DFT results

* monoclinic MgCd₂AsClI₂ [Pm, #6], lattice fixed to that of MgZn₂AsClI₂: DFT (r2SCAN) (remark: without LO-TO splitting) highest-frequency Γ mode without LO–TO splitting 337 1/cm
* rubidium iodide [#216]: B3PW91 theoretical smallest direct gap 5.376 eV; vs lab value: RbI (rock salt, Fm-3m): band gap = 6.3 eV (mostly low-temperature values)
* RbCN [#59]: hybrid DFT (HSE06) atomic volume 26.9 Å^3/atom
* NaAlH<sub>2</sub> [#63]: WC atomic volume 15.5 Å^3/atom
* RbClF<sub>2</sub> [#166]: DFT (r2SCAN) static relative permittivity 5.9
* LaRu<sub>2</sub>Ge<sub>2</sub>N [#69]: DFT (r2SCAN) mass density 7.960 g/cm^3, mean nearest-neighbour distance 2.215 Å, mean nearest-neighbour (NN) separation for germanium 1.867 Å
* TiSn<sub>3</sub>S<sub>6</sub>Se<sub>2</sub> [#12]: DFT (r2SCAN) atomic volume 23.7 Å^3/atom
* Ba<sub>4</sub>AsSbBr<sub>2</sub> [#10]: DFT (r2SCAN) (remark: doubtful) static relative permittivity 14.0
* NaInS<sub>2</sub> [#166]: vdW-DF2 atomic volume 23.4 Å^3/atom; vs lab value: volume = 20.76 Å³/atom (diffraction)
* Sn5S2Se2Te [R3m], on the lattice of Ge5S2Se2Te: DFT-PBEsol (remark: doubtful: it relaxed to a cell whose proportions differ from the given one's by over 8%) lowest optical phonon frequency at Γ (imaginary shown as negative) 57.39 1/cm
* GaSnSb [P-3m1]: DFT-PBEsol electronic DOS in a window of about ±0.2 eV centered on the Fermi energy 0.051 states/eV per atom, modulus of rigidity (Hill average) 23.87 GPa, Young's modulus (Voigt–Reuss–Hill average) 61.01 GPa, C<sub>11</sub> 78.42 GPa, C<sub>12</sub> 29.21 GPa, C<sub>13</sub> 26.96 GPa
* PdNi<sub>2</sub>AgSn<sub>2</sub> [#65]: BEEF-vdW atomic volume 18.9 Å^3/atom
* Ti<sub>2</sub>RuZn [#123], uniaxially strained by +2% along [001], zero transverse strain: hybrid DFT (HSE06) lowest optical phonon frequency at Γ (imaginary shown as negative) 150.4 1/cm
* ZrGaCd<sub>2</sub> [#139]: DFT-PBEsol bulk modulus K 90 GPa
* Hf<sub>2</sub>SnS<sub>3</sub>Se<sub>3</sub> [#156], -3% equibiaxial strain in (0001): DFT (LDA) elastic strain energy 20.45 meV/atom, average of the two in-plane principal stresses (tension taken as positive) -5.178 GPa
* Ag2CoSiO4 [I-42m]: DFT (r2SCAN) lowest optical phonon frequency at Γ (imaginary shown as negative) 29.30 1/cm